DFT results

Within HSEsol, an isolated sheet of 1T-tin diselenide (4 layers thick) is found to have a theoretical smallest direct gap of 1.474 eV. Experiment gives bulk SnSe2 (P-3m1) a smallest direct gap of 1.62 eV (optical measurement). A (11-20) slab of magnesium zinc sulfide (MgZn4S5) (No. 160) (slab thickness = 7.8 Å) was studied in HSEsol, where its theoretical smallest direct gap equals 3.797 eV.